[r2SCAN meta-GGA] beta-MgMoO₄, Zn at the Mo position (site 2 of 2), 1-in-4 replacement (remark: doubtful: the cell isn't fully relaxed): theoretical maximum gap around the Fermi energy = 2.091 eV, theoretical ε(lowest unoccupied) − ε(highest occupied) = 0.288 eV [measured: undoped MgMoO4 (C2/m): band gap 4.97 eV (single crystal, optical absorption edge)]
[HSE06 hybrid DFT] tetragonal Cu2 Ga1 Te4 Zn1 (I4̄2m), Co at the Cu position, 1-in-8 replacement (remark: doubtful: the k-mesh, or the interpolation on it, may be too coarse): net magnetic moment of the simulation cell (spin only) = 2.131 μB